rSCAN predicts that CsLiZnSe2 [I-4m2] has a computed smallest direct gap of 2.481 eV.
HSE06+D3(BJ) predicts that TiAs2O6H2 [P-3] (on the lattice of TiAs2O6F2) has a computed smallest direct gap of 5.031 eV.
In experiments on GaAl2N3 (alloy, P63mc), the band gap is 4.87 eV (film, optical transmittance and reflectance). M06-SX gives GaAl2N3 [P63mc] (at 16 GPa) a computed smallest direct gap of 5.604 eV.
HSE06 hybrid DFT gives InAlBSb3 [Cm] a computed smallest direct gap of 0.585 eV.